Calculated properties

Compound  Space group  System  Theory  Remark  Result  measured
ScInGa₂S₆  P-3m1  -  DFT-PBE  without LO-TO splitting  top zone-centre optical mode 341 cm-1  -
CoAgAl₂  P4/mmm  -  DFT-PBE  -  magnetic moment 0.14 μB/atom  -
Se  Pm-3m  -  PBE+D3(BJ)  -  ρ 6.020 g/cc; mean nearest-neighbour distance 2.793 Å; cell parameter a 2.793 Å; d_min(Se–any atom) 2.793 Å  Se (gray (metallic), hexagonal, P3121): density = 4.81 g/cm³ (293 K)
WMoO₆  Cmm2  uniaxial strain ∥ [001]: +1.5%  DFT-r2SCAN  -  E_strain 0.728 meV atom⁻¹; σ_uniaxial (tensile > 0) 1.258 GPa  -
Sn2SeTe  Amm2  -  DFT (LDA)  -  mean atomic volume 27.8 Å³ per atom  -
HfRh3  Pm-3m  at 15 GPa  DFT (LDA)  -  electronic DOS in a window of about ±0.2 eV centered on the Fermi energy 0.789 states/eV per atom; avg. Fermi velocity v_F 4.732 10⁵ m/s  -
MnZn2Te3  Cm  +1.6% uniaxial strain along [100], other dimensions held  PET-OMat-S (machine-learned potential)  -  E_strain 1.600 meV atom⁻¹; σ_uniaxial (tensile > 0) 1.048 GPa  -
B2 ScAl  Pm-3m  -  DFT-PBE  -  elastic modulus C44 87.54 GPa; isotropic Poisson ratio (VRH) 0.276  -
Pt₂Ni₂GeSi₃  Pm  biaxially strained by -0.8% in the (100) plane  PET-OMat-S (machine-learned potential)  -  E_strain 0.882 meV atom⁻¹; average in-plane stress (tensile positive) -1.289 GPa  -
FePt  Pm-3m  -  SCAN  not the ground state  electronic DOS in a window of about ±0.2 eV centered on the Fermi energy 1.027 states/eV per atom; avg. Fermi velocity v_F 3.871 10⁵ m/s; degree of spin polarisation around E_F -72.15 %; maximum spin magnetic moment on a single atom 3.253 Bohr magnetons  FePt (P4/mmm): ordered moment = 2.8 μB (for Fe)
Sc₃Ga₂N₅  C2/m  -  PET-OMAD-S (machine-learned potential)  -  bulk modulus 209 GPa  -
MgNiO₂  C2/m  biaxially strained by +1.5% in the (001) plane  WC+U  -  magnetic moment 0.50 μB/atom  -
TaMo₃As₄  P-6m2  uniaxial strain ∥ [0001]: -1%  DFT-PBE  -  mean atomic volume 16.6 Å³ per atom  -
WHfS₂Te₂  P-6m2  -  PBE+D3(BJ)  -  enthalpy of formation -0.78 eV per atom  -
Ni3Pd  P-3m1  -  EAM (force field)  -  bulk modulus 140 GPa  -
Mg₂GePBr₃  P4/mmm  -  PET-OMAD-S (machine-learned potential)  -  bulk modulus 50 GPa  -
YNi₂Si₂  I4/mmm  -  vdW-DF-cx  -  mean atomic volume 14.6 Å³ per atom  volume = 14.97 Å³/atom (diffraction)
TiSiO4  C2  -  revPBE  -  m_e* 2.57 mₑ  -
SnGeO₄  I-4m2  uniaxial strain ∥ [001]: +2.4%, transverse dimensions constant  rigid-ion Morse (force field)  -  lowest optical phonon frequency at Γ (imaginary shown as negative) 190.3 cm-1  -
Cu₂InGaO₄  P-3m1  biaxially strained by -2.4% in the (0001) plane  DFT-PBE  -  strain component in the direction normal to (0001) 1.206 %  -
TaNbSi₂  R-3m  -  DFT-PBEsol  -  electronic DOS in a window of about ±0.2 eV centered on the Fermi energy 0.636 states/eV per atom; avg. Fermi velocity v_F 4.992 10⁵ m/s  -
Ga2Ru  P4/mmm  -  DFT-PBEsol  -  enthalpy of formation -0.31 eV per atom  Ga2Ru (Fddd): formation enthalpy = -123 kJ/mol (powder, high-temperature direct synthesis calorimetry)
MnFeNi₂  Cmmm  biaxially strained by +2.4% in the (100) plane  DFT-PBEsol  -  electronic DOS in a window of about ±0.4 eV centered on the Fermi energy 1.050 states/eV per atom; maximum spin magnetic moment on a single atom 2.915 Bohr magnetons; E_strain 15.64 meV atom⁻¹; average in-plane stress (tensile positive) 9.290 GPa  -
In2Al2PBi3  Pmm2  -  PET-MAD-S 1.6 (machine-learned potential)  -  lowest optical phonon frequency at Γ (imaginary shown as negative) 33.55 cm-1  -